Compound; Space group; System; Method; Remark; Calculated Eg [eV]; experimental value
GaFrO2; I-42d, no. 122; -; HSE12; -; 5.0; -
PtSn2SSe5; P3m1, no. 156; external pressure of 4 GPa; HISS; -; 0.5; -
SnCdLi2Se2Te2; C2, no. 5; -; B3PW91; -; 2.1; -
Bi2SSeCl2; Cm, no. 8; -; LAK; -; 1.9; -
Zr3Y3Sb2As4; P-1, no. 2; -; HSE12; -; 0.0; -
MgAgBa2; Amm2, no. 38; -; PBEsol+SOC; -; 0.0; -
CaPdAu6; I4/mmm; -; DFT-PBEsol; -; 0.0; -
Ca2PdO4; Cmmm; -; vdW-DF3-opt1; -; 1.0; -
NbTi5; P-62m, no. 189; -; HSEsol+SOC; -; 0.0; -
Zr3SiSe; Cmcm, no. 63; ε_biax = +2.4% in the (001) plane, all other strains zero; DFT (LDA); -; 0.0; -
AlVO4; F-43m; -; PBE0-1/3; -; 6.7; -
GaAgSiSe4; I-4, no. 82; -; RS-DDH; -; 2.6; GaAgSiSe4 (orthorhombic): band gap 2.33 eV (300 K)
zinc telluride; C2/m, no. 12; -; r²SCAN0; -; 2.6; ZnTe (zinc blende, F-43m): band gap 2.25 eV
ScPO4; P21/c; -; DFT-r2SCAN; -; 3.6; ScPO4 (I41/amd): optical gap 7.5 eV (powder, exciton peak in VUV luminescence excitation spectrum)
PtRuSc2; P4/mmm, no. 123; +1% biaxial strain parallel to (100); SOGGA; -; 0.0; -
Lu2S2Te; Immm, no. 71; fixed Sc2S2Te cell; DFT-HSE06; -; 1.8; -
CuGe2As3; Imm2, no. 44; -; DFT (LDA); -; 0.0; -
iron(III) tantalate; I-4m2, no. 119; -3.6% biaxial strain parallel to (001); r²SCAN0; -; 4.6; -
cinnabar-type mercuric telluride; -; +2% biaxial strain parallel to (11-20); optB88-vdW; -; 0.4; unstrained HgTe (zincblende, F-43m): band gap 0.0 eV (298 K, zero-gap, direct)
TiWN; C2/m, no. 12; -; v2-sregTM; -; 0.0; -
Au5Cr; Cmmm, no. 65; ε_biax = -2.25% in the (001) plane, all other strains zero; HSEsol; -; 0.0; -
FeCrTa2; Fm-3m, no. 225; -; WC; -; 0.0; -
FrPtF6; R-3m; -; HSE03; doubtful: the cell isn't fully relaxed; 0.0; -
TaHfCN; Pmma, no. 51; fixed HfZrCN cell; HISS; -; 0.0; -
MoNbN; P4/nmm, no. 129; -; DFT-HSE06; -; 0.0; -
La6P2Se3S; C2; -; r²SCAN+D4+SOC; -; 0.0; -
Y3AlN; Pm-3m; -; LAK; -; 0.0; -
Cs2Cu2Cl2IBr; Amm2; +3% uniaxial strain along [001]; DFT-PBEsol; -; 1.7; -
Pd2CaAs3P; Imm2, no. 44; -; DFT-HSE06; -; 0.0; -
InCdCa2; P4/mmm, no. 123; -; DFT-HSE06; -; 0.0; -
Ta2Hf; P6/mmm, no. 191; -; DFT-r2SCAN; -; 0.0; -
ScGe2TaO8; I-4m2, no. 119; -; DFT-HSE06; -; 5.5; -